DFT results

CaCr2S4 (P2/m), spins up-up-down; WC; calculated band gap 0.39 eV
EuMg5 (F-43m); HSE12s; calculated band gap 0.00 eV
In5SbSe9 (P31m); HSE06+D3(BJ); calculated band gap 0.79 eV
CrF6Tl (R-3); SOGGA11-X; calculated band gap 6.13 eV
NaRhS2 (R-3m); PBEsol+DMFT; calculated band gap 1.31 eV
RuRh2Al3 (P4/mmm); HSE06; calculated band gap 0.00 eV
CPV3 (Cmcm), -1% biaxial strain in the (001) plane; EV93; calculated band gap 0.00 eV
Cr3N6NbV2 (P3m1); HSE06 (remark: doubtful); calculated band gap 0.00 eV
Co3Cu7 (C2/m); WC; calculated band gap 0.00 eV
Fe6IrPtTi8 (I4/mmm); HSE06; calculated band gap 0.00 eV
Cl10H6Pb4Si4 (P-1), at 4.5 GPa; HISS; calculated band gap 2.50 eV
Mn3O4Sr (Cmmm); r²SCAN+rVV10; calculated band gap 0.00 eV
ordered Mg0.6Zn0.3Hg0.1S0.2Te0.8 (Cm), +1% biaxial strain in the (100) plane; PBEsol; calculated band gap 0.60 eV
BaAgBr6 (R-3m); r2SCAN; calculated band gap 0.00 eV
BAl5N5Sb (P3m1); r²SCAN+rVV10; calculated band gap 0.00 eV
GaRu (Immm); r2SCAN; calculated band gap 0.00 eV
Ti10TaNb (C2/m), +2.4% biaxial strain in the (001) plane; HSE12s; calculated band gap 0.00 eV
Ag2Cu2Pt3 (C2/m), on the lattice of Co3Ag2Cu2; HSE06; calculated band gap 0.00 eV
titanium dioxide-II (Pbcn); rSCAN; calculated band gap 3.11 eV [measured: TiO2 (Pbcn): band gap 3.18 eV (powder, nanostructure, valence-loss EELS and UV-VIS diffuse reflectance)]
Al3Ga3S6Se2Te (Cm); HSE06; calculated band gap 1.60 eV
AgCuSnTe3 (P21/m), -1.6% uniaxial strain along [100]; PBEsol; calculated band gap 0.00 eV
CuPt4RhTi6 (Fmmm); HISS; calculated band gap 0.00 eV
ordered K0.5Li0.5Sn2Cl5 (I422), at 3 GPa; revTPSS; calculated band gap 2.83 eV
Sb2TeSe2 (C2/m); r²SCAN+D3(BJ); calculated band gap 0.18 eV